Simulation summary

crystal & symmetry & system & theory & remark & result & experimental value \\
\hline
ordered Ge₀.₂₅Si₀.₇₅ & #63 & - & GW (G0W0 from PBEsol) & - & computed band gap 0.94 eV & - \\
rutile CrO₂ & - & under biaxial strain of -2.4% in the (110) plane & PBEsol & - & net magnetic moment 0.67 μB per atom & unstrained CrO2 (P42/mnm): saturation moment per atom = 0.677 μB (extrapolated to 0 K) \\
ordered Cd₀.₅Hg₀.₅Se₀.₅Te₀.₅ & #25 & shear strain of +3.6% between the [001] and [010] directions & LDA & - & energy relative to the unstrained cell 2.507 meV/atom; shear stress 0.736 GPa & - \\
NbLuO₄ & #13 & under biaxial strain of +1.5% in the (001) plane & PBEsol & - & computed smallest direct gap 3.640 eV & - \\
ordered Hf₀.₅Ti₀.₅O₂ & #109 & biaxially strained by +2.25% in the (001) plane, cell otherwise fixed & PBEsol & doubtful & shortest distance from Ti to its first shell of neighbours 1.962 Å & - \\
Si₃Ge₂Sn & #156 & under biaxial strain of +2.4% in the (0001) plane & PBEsol & - & volume 24.1 Å³ per atom & - \\
HgZnSe2 & P3m1 & +1% biaxial strain in the (0001) plane & HSE06 & - & computed smallest direct gap 0.645 eV & - \\
Zn₂SiO₄ & #122 & under biaxial strain of -1.5% in the (001) plane & PBE & - & computed band gap 2.70 eV & unstrained Zn2SiO4 (willemite, R-3): band gap = 5.4 eV \\
K2TaAsO6 & Fm-3m & - & MACE-MPA-0 (machine-learned potential) & without LO-TO splitting & highest zone-center phonon frequency 786 cm⁻¹ & - \\
BaCo2O3 & Cmmm & - & r2SCAN & - & largest spin moment on one atom 2.500 μB & - \\
ordered GeS₀.₂₅Se₀.₅Te₀.₂₅ & #6 & - & rev-vdW-DF2 & - & hole mass (harmonic mean over directions) 0.541 m_e & - \\
Fe2Ni2N & P4/mmm & - & PBEsol & - & density of states within about 0.2 eV of the Fermi level 0.913 states/eV per atom; spin polarisation near the Fermi level -64.67 %; largest spin moment on one atom 3.061 μB & - \\
Zn3InAlO6 & R3m & +1% biaxial strain in the (0001) plane, other dimensions held & r2SCAN & - & energy relative to the unstrained cell 2.512 meV/atom; mean in-plane stress, positive in tension 3.640 GPa & - \\
In2GaAl3N6 & Cm & -0.75% biaxial strain in the (001) plane & PET-OMat-S (machine-learned potential) & - & volume 12.3 Å³ per atom & - \\
hexagonal-diamond Ge & - & +2.4% uniaxial deformation along [112̄0] & PBEsol & - & lattice constant c 6.585 Å; density 5.175 g/cm³; mean distance to the nearest neighbour 2.462 Å; shortest distance from Ge to its first shell of neighbours 2.462 Å; longest distance from Ge to its first shell of neighbours 2.479 Å; mean transverse strain -0.425 % & Ge (P63/mmc): a = 3.986, c = 6.577 Å (nanostructure, synchrotron X-ray diffraction); unstrained Ge (α, Fd-3m): density = 5.32 g/cm³ \\
AgCu2Ga & P4/mmm & +3% biaxial strain in the (001) plane, other dimensions held & MACE-MPA-0 (machine-learned potential) & doubtful: it relaxed to a cell whose proportions differ from the given one's by over 8% & energy relative to the unstrained cell 14.85 meV/atom; mean in-plane stress, positive in tension 5.095 GPa & - \\